Simulation summary

SnGeF8, sheet / PBE (remark: doubtful) / electron affinity 6.61 eV
LaBi (Fm-3m) / MACE-MPA-0 (machine-learned potential) / shear modulus (Hill average) 31.36 GPa / Young's modulus (Hill average) 77.45 GPa / elastic constant C11 114.4 GPa / elastic constant C12 15.84 GPa / elastic constant C44 22.97 GPa / Poisson's ratio (Hill average) 0.235
IrCuAl3 (P3m1) / LDA (VWN) / density of states within about 0.2 eV of the Fermi level 0.203 states/eV per atom
Ge7Sn (P3m1), +2% biaxial strain in the (0001) plane / GFN1-xTB (tight binding) / computed band gap 0.00 eV [experiment: Ge7Sn (alloy, Fd-3m): band gap 0.49 eV (film, 4 K, photoluminescence peak)]
cubic diamond (carbon) / PBE / mean electron effective mass 0.40 electron masses [experiment: electron mass 0.386 m_e (diamond, single crystal, conductivity, time-resolved cyclotron resonance)]
HfNb$_{2}$TiO$_{8}$ (Pm), -2.4% uniaxial strain along [100] / r2SCAN / volume 11.6 Å³ per atom
HfZrSn$_{4}$S$_{12}$, atomically thin sheet, +4% uniaxial strain along a shortest lattice vector, other dimensions held / PBE / hole mass (harmonic mean over directions) 2.043 m_e / energy relative to the unstrained cell 12.48 meV/atom / uniaxial stress, positive in tension 2.527 N/m
zinc-blende GaN (F-43m), -0.75% biaxial strain in the (001) plane / PBE+D3(BJ) / mean electronic relative permittivity 6.054 / long-wavelength refractive index (mean over directions) 2.461 [experiment: unstrained GaN (zinc blende, F-43m): electronic permittivity 5.35 (single crystal, 300 K); unstrained GaN (zincblende, F-43m): refractive index 2.5 (at 413 nm)]
ScGaAs$_{2}$O$_{8}$ (P$\bar{4}$) / r2SCAN / mean electron effective mass 0.71 electron masses
MgZn$_{3}$O$_{4}$ (Pm$\bar{3}$m) / SevenNet-0 (machine-learned potential) / volume 10.1 Å³ per atom
TaNb$_{2}$CN$_{2}$ (P$\bar{6}$m2) / PBE (remark: doubtful: it includes the strain energy of another functional's geometry) / formation energy -0.87 eV per atom
AlH3 (R-3c), -1% uniaxial strain along [0001] / PBE / volume 8.5 Å³ per atom [experiment: unstrained AlH3 (Pnnm): volume 9.52 Å³/atom (293 K, diffraction)]
Cd$_{4}$GeSiO$_{8}$ (P3m1) / PBEsol+D3(BJ) / volume 13.2 Å³ per atom
In$_{3}$AlN$_{3}$As (Pm) / PET-OMat-S (machine-learned potential) / formation energy -0.18 eV per atom
24R-silicon carbide / PET-OMAD-S+D3(BJ) (machine-learned potential) / volume 10.2 Å³ per atom [experiment: volume 10.37 Å³/atom (24-layer polytype, diffraction)]
Pb$_{5}$C$_{3}$Ge$_{2}$ (P3m1), at 0.5 GPa / PBEsol / computed band gap 0.00 eV
BaBiNaO6Ti (F-43m, No. 216) / PBE (remark: doubtful: the gap is so narrow that the bands may be inverted) / mean electron effective mass 0.32 electron masses
Sc2Ge2Se2S3 (P3m1), -0.5% biaxial strain in the (0001) plane / PBEsol0 (remark: doubtful: it includes the strain energy of another functional's geometry) / energy relative to the unstrained cell -3.029 meV/atom
Y$_{2}$Se$_{3}$ (yttrium(III) selenide) (Pnma) / HSE06@PBE / computed band gap 1.16 eV
MnFe (Pm$\bar{3}$m), -3% uniaxial strain along [111] / LDA / net magnetic moment 1.45 μB per atom
AlB7N8 (Cmm2) / PBE+D3(BJ) / longest distance from N to its first shell of neighbours 1.497 Å
iron orthosilicate spinel, +3% biaxial strain in the (001) plane / PBE / net magnetic moment 1.14 μB per atom
SrBaZr$_{2}$O$_{6}$ (P4/mmm), -0.75% uniaxial strain along [100] / PET-OMAD-S+D3(BJ) (machine-learned potential) / volume 14.0 Å³ per atom
PtIrNi$_{2}$Si$_{4}$ (Pm) / PET-OMat-S (machine-learned potential) / lowest optical phonon at the zone centre (negative if imaginary) 89.73 cm⁻¹
W$_{4}$N$_{3}$ (I4/mmm), at 8 GPa / PBE / volume 11.0 Å³ per atom
LuTaO$_{4}$ (lutetium tantalate) (Pc) / LDA (remark: without LO-TO splitting) / highest zone-center phonon frequency 827 cm⁻¹
Li$_{2}$SrCdSb$_{2}$ (Pmc2$_{1}$) / PET-MAD-S 1.6 (machine-learned potential) / lowest optical phonon at the zone centre (negative if imaginary) 38.40 cm⁻¹
BeVMn (Ama2), +1.5% biaxial strain in the (001) plane / PBEsol (remark: doubtful) / energy relative to the unstrained cell 5.795 meV/atom
CaCuOS (Cmcm) / WC / volume 14.9 Å³ per atom
LiBiPb$_{2}$O$_{6}$ (P4/mmm) / PBEsol (remark: doubtful) / density of states within about 0.2 eV of the Fermi level 0.107 states/eV per atom
Hf$_{2}$TiSnS$_{8}$, atomically thin sheet, +1.5% uniaxial strain in its plane, at right angles to a shortest lattice vector / SCAN / electron affinity 5.73 eV
Ge$_{5}$Si$_{3}$ (Cm), +4.5% uniaxial strain along [100] / GFN1-xTB (tight binding) / volume 23.9 Å³ per atom